When WPtPd (Imm2) is calculated with MACE-MPA-0 (machine-learned potential), the G_VRH is 131.5 GPa, the Young's modulus E in the Hill approximation is 343.6 GPa, the highest phonon frequency at q = 0 for the cell used in the calculation is 185.8 cm-1, the Voigt-Reuss-Hill Poisson ratio ν_VRH is 0.307, the longitudinal sound velocity v_l (polycrystalline) is 5.186 km/s and the polycrystalline shear wave velocity is 2.739 km/s.
When AgPtCu2 (P2/m, No. 10) (1 + 1 superlattice) is calculated with EAM (force field), the G_VRH is 42.49 GPa, the Young's modulus E in the Hill approximation is 114.7 GPa, the Voigt-Reuss-Hill Poisson ratio ν_VRH is 0.350, the longitudinal sound velocity v_l (polycrystalline) is 3.751 km/s, the polycrystalline shear wave velocity is 1.802 km/s and the Debye temperature from elastic wave velocities is 252.4 K.
When MgYCuAsP (P3m1, No. 156) (1 + 1 superlattice) is calculated with PET-OMAD-S (machine-learned potential), the G_VRH is 44.75 GPa, the Young's modulus E in the Hill approximation is 113.9 GPa, the elastic stiffness coefficient c11 is 151.0 GPa, the elastic stiffness coefficient c12 is 53.06 GPa, the elastic stiffness coefficient c13 is 52.33 GPa and the elastic stiffness coefficient c33 is 135.7 GPa.
We ran MACE-MPA-0+D3(BJ) (machine-learned potential) on Mg2SnGeO6 (Amm2, No. 38) (2 + 2 superlattice) and found that its G_VRH is 33.64 GPa, its Young's modulus E in the Hill approximation is 94.21 GPa, its Voigt-Reuss-Hill Poisson ratio ν_VRH is 0.400, its longitudinal sound velocity v_l (polycrystalline) is 6.044 km/s, its polycrystalline shear wave velocity is 2.467 km/s and its Debye temperature from elastic wave velocities is 384.8 K.
When 2H-gallium(III) phosphide is calculated with MACE-MPA-0+D3(BJ) (machine-learned potential), the G_VRH is 40.59 GPa, the Young's modulus E in the Hill approximation is 105.0 GPa, the elastic stiffness coefficient c11 is 136.1 GPa, the elastic stiffness coefficient c12 is 61.00 GPa, the elastic stiffness coefficient c13 is 45.04 GPa and the elastic stiffness coefficient c33 is 195.6 GPa. Experiment gives GaP (F-43m) a shear modulus of 55.3 GPa (isotropic average of measured elastic constants) and a Young's modulus of 142 GPa.
When Sr3Ca3Sn2O (P-3m1, No. 164) (2 + 2 superlattice) is calculated with DFT-PBEsol, the G_VRH is 22.45 GPa, the Young's modulus E in the Hill approximation is 55.60 GPa, the elastic stiffness coefficient c11 is 77.03 GPa, the elastic stiffness coefficient c12 is 17.78 GPa, the elastic stiffness coefficient c13 is 12.53 GPa and the elastic stiffness coefficient c33 is 78.99 GPa.
When Hf2ZrTaW4Si4 (Aem2, No. 39) (2 + 2 superlattice) is calculated with PET-OMat-S (machine-learned potential), the G_VRH is 103.3 GPa, the Young's modulus E in the Hill approximation is 264.8 GPa, the Voigt-Reuss-Hill Poisson ratio ν_VRH is 0.282, the longitudinal sound velocity v_l (polycrystalline) is 5.174 km/s, the polycrystalline shear wave velocity is 2.849 km/s and the Debye temperature from elastic wave velocities is 374.7 K.
We ran PET-OMAD-S (machine-learned potential) on AgAuIn4 (P-3m1, No. 164) (2 + 2 superlattice) and found that its G_VRH is 12.37 GPa, its Young's modulus E in the Hill approximation is 34.60 GPa, its Voigt-Reuss-Hill Poisson ratio ν_VRH is 0.398, its longitudinal sound velocity v_l (polycrystalline) is 2.770 km/s, its polycrystalline shear wave velocity is 1.139 km/s and its Debye temperature from elastic wave velocities is 136.6 K.
When Ni4CuAu (P-3m1) (1 + 1 superlattice) is calculated with EAM (force field), the G_VRH is 46.18 GPa, the Young's modulus E in the Hill approximation is 124.5 GPa, the elastic stiffness coefficient c11 is 206.4 GPa, the elastic stiffness coefficient c12 is 103.0 GPa, the elastic stiffness coefficient c13 is 90.07 GPa and the elastic stiffness coefficient c33 is 247.0 GPa.
We ran SevenNet-l3i5 (machine-learned potential) on TaNiPt (Amm2, No. 38) (1 + 1 superlattice) and found that its G_VRH is 40.93 GPa, its Young's modulus E in the Hill approximation is 114.9 GPa, its highest phonon frequency at q = 0 for the cell used in the calculation is 221.6 cm-1, its Voigt-Reuss-Hill Poisson ratio ν_VRH is 0.403, its longitudinal sound velocity v_l (polycrystalline) is 3.963 km/s and its polycrystalline shear wave velocity is 1.595 km/s.
We ran PET-MAD-S 1.6 (machine-learned potential) on HfTiV6 (P21/m, No. 11) (2 + 2 superlattice) and found that its G_VRH is 24.39 GPa, its Young's modulus E in the Hill approximation is 68.32 GPa, its Voigt-Reuss-Hill Poisson ratio ν_VRH is 0.400, its longitudinal sound velocity v_l (polycrystalline) is 4.474 km/s, its polycrystalline shear wave velocity is 1.823 km/s and its Debye temperature from elastic wave velocities is 248.9 K.
When Ba2Mg4CoPt (Amm2, No. 38) (1 + 1 superlattice) is calculated with MACE-MPA-0 (machine-learned potential), the G_VRH is 22.23 GPa, the Young's modulus E in the Hill approximation is 54.98 GPa, the highest phonon frequency at q = 0 for the cell used in the calculation is 258.2 cm-1, the Voigt-Reuss-Hill Poisson ratio ν_VRH is 0.237, the longitudinal sound velocity v_l (polycrystalline) is 3.655 km/s and the polycrystalline shear wave velocity is 2.146 km/s.
We ran PET-MAD-S 1.6 (machine-learned potential) on Pd2S (P63/mmc, No. 194) and found that its G_VRH is 30.17 GPa, its Young's modulus E in the Hill approximation is 84.63 GPa, its elastic stiffness coefficient c11 is 163.8 GPa, its elastic stiffness coefficient c12 is 126.2 GPa, its elastic stiffness coefficient c13 is 132.2 GPa and its elastic stiffness coefficient c33 is 212.1 GPa.
We ran PET-OMat-S (machine-learned potential) on Sr2Mg2BiSb (P4/nmm, No. 129) (2 + 2 superlattice) and found that its G_VRH is 21.48 GPa, its Young's modulus E in the Hill approximation is 53.74 GPa, its Voigt-Reuss-Hill Poisson ratio ν_VRH is 0.251, its longitudinal sound velocity v_l (polycrystalline) is 3.603 km/s, its polycrystalline shear wave velocity is 2.078 km/s and its Debye temperature from elastic wave velocities is 219.0 K.